Relaxed structures from a DFT study of interstitial Au in ZnSe (F-43m)

They can include metastable forms and reference structures, such as a clean host or a free molecule. Learned potentials proposed many of the starting structures, and made any amorphous part.

A periodic cell (AuSe27Zn27, net moment 1 μB), relaxed in HSE06 with forces of up to 0.14 eV/Å left:
55
Lattice="-8.4998 0 8.4998 0 8.4998 8.4998 -8.4998 8.4998 0" pbc="T T T"
Zn -2.713 2.757 0.131
Zn -2.852 0.015 2.848
Zn -5.662 2.882 2.84
Zn -8.499 5.699 2.84
Zn -8.424 11.144 2.913
Se -7.086 7.116 4.249
Se -4.25 4.287 4.258
Se -9.978 9.886 4.312
Zn -6.552 10.456 4.786
Zn -5.659 0.06 5.679
Zn -8.5 2.88 5.676
Zn -2.856 2.879 5.676
Zn -11.261 5.746 5.696
Zn -5.678 5.709 5.659
Zn -8.517 8.499 5.726
Zn -2.874 8.554 5.682
Se -7.08 4.287 7.085
Se -4.253 7.105 7.084
Se -7.128 9.938 7.138
Se -12.738 9.952 7.102
Se -9.927 12.802 7.074
Se -9.885 7.113 7.156
Zn -8.495 0.019 8.487
Zn -5.663 2.88 8.481
Zn -8.493 5.663 8.55
Zn -2.829 5.714 8.508
Zn -11.311 8.56 8.526
Zn -5.657 8.55 8.466
Zn -8.512 11.413 8.498
Zn -14.142 5.748 8.58
Se -7.102 7.179 9.882
Se -15.524 9.885 9.859
Se -4.259 9.922 9.939
Se -9.91 9.998 9.925
Se -12.763 12.802 9.91
Se -7.076 12.788 9.924
Se -9.912 15.619 9.927
Se -9.821 4.208 10.02
Se -12.682 7.114 9.953
Zn -11.287 5.666 11.347
Zn -5.625 5.828 11.251
Zn -14.109 8.502 11.32
Zn -8.502 8.581 11.337
Zn -11.338 11.411 11.323
Se -15.814 13.073 12.529
Se -9.956 7.181 12.74
Se -12.702 9.943 12.712
Se -7.073 9.964 12.764
Se -9.917 12.787 12.762
Se -12.735 15.615 12.787
Zn -8.587 5.834 14.218
Au -14.13 12.685 14.224
Se -9.904 9.926 15.581
Se -15.55 15.62 15.608
Se -12.448 12.938 15.892

A periodic cell (AuSe27Zn27, charge +1), relaxed in DD-RSH-CAM with forces of up to 0.16 eV/Å left:
55
Lattice="-8.4998 0 8.4998 0 8.4998 8.4998 -8.4998 8.4998 0" pbc="T T T"
Zn -0.025 0.021 0.027
Zn -2.764 2.697 0.101
Zn -0.102 2.7 2.765
Zn -5.659 2.87 2.84
Zn -8.5 5.675 2.837
Zn -5.687 8.484 2.814
Se -4.238 4.275 4.241
Se -7.074 7.085 4.247
Se -9.945 9.89 4.278
Zn -8.515 8.465 5.648
Zn -5.664 10.774 5.593
Zn -5.653 0.067 5.654
Zn -8.487 2.865 5.671
Zn -2.838 2.871 5.662
Zn -11.255 5.747 5.674
Zn -5.662 5.672 5.662
Zn -2.816 8.487 5.692
Se -7.084 4.273 7.085
Se -9.892 7.136 7.12
Se -4.246 7.084 7.077
Se -7.144 9.84 7.146
Se -12.744 9.957 7.081
Se -9.91 12.786 7.063
Zn -5.671 2.865 8.486
Zn -8.496 5.681 8.498
Zn -2.833 5.677 8.499
Zn -5.642 8.47 8.515
Zn -11.312 8.58 8.496
Zn -8.491 11.423 8.491
Zn -14.158 5.797 8.625
Se -9.915 4.258 9.917
Se -7.115 7.136 9.892
Se -15.567 9.914 9.903
Se -9.895 9.996 9.899
Se -12.769 12.778 9.909
Se -7.063 12.783 9.916
Se -9.917 15.579 9.921
Se -12.69 7.171 9.952
Se -4.272 9.889 9.951
Zn -11.327 5.686 11.331
Zn -5.669 5.751 11.257
Zn -8.495 8.579 11.312
Zn -11.296 11.435 11.29
Zn -11.337 16.983 11.342
Se -15.852 12.923 12.497
Se -12.635 9.847 12.635
Se -9.948 7.172 12.696
Se -7.079 9.957 12.746
Se -9.912 12.774 12.769
Se -12.758 15.587 12.764
Zn -8.616 5.798 14.159
Au -14.384 13.172 14.4
Se -9.899 9.913 15.57
Se -15.579 15.637 15.584
Se -12.485 12.93 15.871

A periodic cell (AuSe27Zn27, net moment 1 μB), relaxed in DD-RSH-CAM:
55
Lattice="-8.4998 0 8.4998 0 8.4998 8.4998 -8.4998 8.4998 0" pbc="T T T"
Zn -0.065 0.064 0.066
Zn -2.798 2.778 0.057
Zn -0.058 2.776 2.793
Zn -5.651 2.847 2.856
Zn -8.511 5.7 2.869
Se -4.231 4.278 4.234
Se -7.054 7.103 4.235
Se -9.938 9.899 4.261
Zn -0.142 5.769 5.63
Zn -8.497 8.483 5.648
Zn -5.66 0.05 5.661
Zn -2.857 2.844 5.653
Zn -8.489 2.852 5.662
Zn -11.3 5.683 5.656
Zn -5.654 5.685 5.655
Au -6.686 13.078 6.702
Se -7.03 9.839 7.025
Se -7.069 4.263 7.071
Se -9.899 7.089 7.076
Se -4.232 7.102 7.056
Se -12.741 9.933 7.081
Se -10.015 12.793 7.063
Zn -8.332 11.507 8.336
Zn -5.663 2.851 8.488
Zn -8.488 5.676 8.487
Zn -2.869 5.697 8.511
Zn -5.65 8.486 8.492
Zn -11.247 8.588 8.468
Zn -14.12 5.785 8.651
Se -9.791 10.027 9.795
Se -9.907 4.254 9.907
Se -7.075 7.091 9.898
Se -12.646 7.164 9.919
Se -15.568 9.923 9.915
Se -4.262 9.9 9.938
Se -12.745 12.753 9.906
Se -9.941 15.586 9.942
Se -7.056 12.802 10.016
Zn -11.235 11.37 11.236
Zn -11.31 5.668 11.32
Zn -5.657 5.682 11.296
Zn -14.156 8.506 11.305
Zn -8.467 8.585 11.251
Zn -11.368 16.984 11.365
Se -12.624 9.879 12.63
Se -15.6 12.713 12.581
Se -9.906 7.159 12.659
Se -7.077 9.935 12.742
Se -9.905 12.755 12.747
Se -12.777 15.563 12.776
Zn -14.049 11.158 14.027
Zn -11.301 8.505 14.16
Se -9.912 9.926 15.571
Se -12.583 12.715 15.6
Se -15.614 15.761 15.622

A periodic cell (AuSe27Zn27, charge -1), relaxed in DD-RSH-CAM:
55
Lattice="-8.4998 0 8.4998 0 8.4998 8.4998 -8.4998 8.4998 0" pbc="T T T"
Zn -2.803 2.801 0.035
Zn -0.065 0.107 0.066
Zn -5.737 5.751 0.127
Zn -0.039 2.797 2.793
Zn -2.877 0.011 2.866
Zn -5.662 2.851 2.869
Zn -8.54 5.724 2.902
Se -4.232 4.282 4.232
Se -7.052 7.114 4.237
Se -9.936 9.916 4.262
Zn -11.293 5.688 5.647
Zn -5.671 0.062 5.672
Zn -8.493 2.847 5.657
Zn -2.876 2.843 5.659
Zn -5.657 5.687 5.655
Zn -8.505 8.48 5.651
Zn -0.106 5.711 5.768
Au -6.658 13.021 6.692
Se -7.025 9.794 7.01
Se -7.07 4.258 7.073
Se -9.906 7.093 7.079
Se -4.239 7.114 7.054
Se -12.736 9.922 7.09
Se -10.128 12.79 7.108
Zn -8.21 11.671 8.209
Zn -5.659 2.844 8.494
Zn -8.492 5.679 8.49
Zn -2.908 5.721 8.54
Zn -5.662 8.487 8.492
Zn -11.243 8.587 8.505
Se -9.748 10.04 9.759
Se -9.912 4.254 9.909
Se -12.67 7.108 9.88
Se -7.08 7.095 9.904
Se -15.558 9.924 9.93
Se -4.271 9.919 9.928
Se -12.745 12.744 9.92
Se -9.949 15.612 9.946
Se -7.095 12.811 10.116
Zn -11.208 11.337 11.209
Zn -11.303 5.684 11.326
Zn -5.655 5.682 11.289
Zn -14.134 8.48 11.282
Zn -8.504 8.578 11.255
Se -15.543 12.681 12.53
Se -12.593 9.84 12.606
Se -9.851 7.094 12.703
Se -7.085 9.925 12.737
Se -9.917 12.748 12.744
Se -12.778 15.579 12.773
Zn -14.042 11.128 14.001
Zn -11.273 8.473 14.143
Se -12.534 12.691 15.54
Se -9.926 9.928 15.563
Se -15.622 15.849 15.644

A periodic cell (AuSe27Zn27, net moment 1 μB), relaxed in DD-RSH-CAM with forces of up to 0.14 eV/Å left:
55
Lattice="-8.4998 0 8.4998 0 8.4998 8.4998 -8.4998 8.4998 0" pbc="T T T"
Zn -2.711 2.749 0.133
Zn -2.855 0.012 2.848
Zn -5.663 2.881 2.84
Zn -8.498 5.7 2.842
Zn -8.439 11.136 2.899
Se -7.085 7.126 4.25
Se -4.252 4.29 4.257
Se -9.984 9.884 4.318
Zn -6.556 10.461 4.782
Zn -5.659 0.059 5.679
Zn -8.5 2.88 5.675
Zn -2.859 2.881 5.677
Zn -11.26 5.742 5.701
Zn -5.679 5.708 5.658
Zn -8.519 8.501 5.733
Zn -2.878 8.556 5.684
Se -7.082 4.29 7.083
Se -4.253 7.102 7.084
Se -12.738 9.951 7.102
Se -7.117 9.954 7.134
Se -9.926 12.803 7.071
Se -9.885 7.112 7.161
Zn -8.494 0.016 8.485
Zn -5.662 2.882 8.478
Zn -2.829 5.711 8.508
Zn -11.31 8.561 8.526
Zn -5.655 8.552 8.463
Zn -8.511 11.414 8.498
Zn -14.137 5.745 8.581
Zn -8.493 5.66 8.553
Se -7.102 7.181 9.879
Se -15.519 9.884 9.853
Se -4.263 9.92 9.941
Se -9.909 9.999 9.926
Se -12.766 12.803 9.911
Se -7.076 12.79 9.924
Se -9.912 15.619 9.928
Se -9.822 4.209 10.019
Se -12.676 7.113 9.953
Zn -11.284 5.663 11.347
Zn -5.629 5.825 11.253
Zn -14.102 8.503 11.319
Zn -8.502 8.579 11.337
Zn -11.338 11.413 11.324
Se -15.818 13.058 12.525
Se -9.959 7.184 12.74
Se -12.706 9.959 12.723
Se -7.073 9.965 12.764
Se -9.916 12.788 12.762
Se -12.737 15.61 12.792
Zn -8.586 5.831 14.213
Au -14.129 12.695 14.226
Se -9.902 9.925 15.577
Se -15.546 15.616 15.607
Se -12.445 12.929 15.895
